* hexagonal YAl12 in P63/m: DFT (r2SCAN) average volume per atom 17.4 Å^3/atom
* tetragonal Ba6Ti4O13(O2) in P4/nmm: r2SCAN+rVV10 average volume per atom 14.1 Å^3/atom
* tetragonal Na2BaCrO5 in I4/mcm: DFT (r2SCAN) average volume per atom 14.8 Å^3/atom
* Ta2W6CoAl in P4/mmm: DFT (r2SCAN) average volume per atom 15.7 Å^3/atom
* triclinic Al6TcSi16SeO48 in P1: r2SCAN+rVV10 average volume per atom 12.2 Å^3/atom
* triclinic Y2HgMn4Te4O24 in P1: r2SCAN+U average volume per atom 12.4 Å^3/atom
* trigonal Mg2In2SeS4 in P-3m1: r2SCAN+rVV10 average volume per atom 22.9 Å^3/atom
* monoclinic Zr5TiNi6SiAs5 in P21/m: DFT (r2SCAN) average volume per atom 15.0 Å^3/atom
* rhombohedral TmYBi2 in R-3m: DFT (r2SCAN) average volume per atom 30.9 Å^3/atom
* ScNi4Sn in F-43m: DFT-PBEsol average volume per atom 13.2 Å^3/atom [experiment: volume = 13.67 Å³/atom (diffraction)]
* trigonal Zr7Sn2N6 in P-3m1: DFT (r2SCAN) average volume per atom 14.3 Å^3/atom
* Cu4Sn3Sb in P63/mmc: r2SCAN+rVV10 average volume per atom 18.5 Å^3/atom